How well do first-principles methods describe UGa2 (P6/mmm)?

### Band gap
| source | value | notes |
|---|---|---|
| expt. | 0 eV | metallic, no gap |
| PBEsol+SOC | 0.00 eV | calculated |
| LDA | 0.00 eV | calculated |
| BEEF-vdW | 0.00 eV | calculated |
| PBE | 0.00 eV | calculated |
| r2SCAN | 0.00 eV | calculated |
| PBEsol | 0.00 eV | calculated |

### Net moment
| source | value | notes |
|---|---|---|
| expt. | 0.9033 μB | saturation moment per atom, 4.2 K, spontaneous magnetization |
| expt. | 0.98 μB | saturation moment per atom, single crystal, 2 K, SQUID magnetometry |
| r2SCAN | 0 μB/atom | calculated |
| PBE | 0 μB/atom | calculated |

### Volume
| source | value | notes |
|---|---|---|
| expt. | 20.52 Å³/atom | diffraction |
| PBE | 20.8 Å³/atom | calculated |
| r2SCAN | 21.29 Å³/atom | calculated |

### Formation energy
| source | value | notes |
|---|---|---|
| expt. | -121 kJ/mol, or -0.419 eV per atom | formation enthalpy, give or take 0.062, at 298 K, by liquid gallium solution calorimetry |
| PBE | -0.085 eV/atom | calculated |
| r2SCAN | -0.388 eV/atom | calculated |

### Density
| source | value | notes |
|---|---|---|
| expt. | 10.3 g/cm³ | AlB2 type, 298 K, X-ray density, X-ray diffraction |
| PBE | 10.05 g/cm³ | calculated |
| r2SCAN | 9.82 g/cm³ | calculated |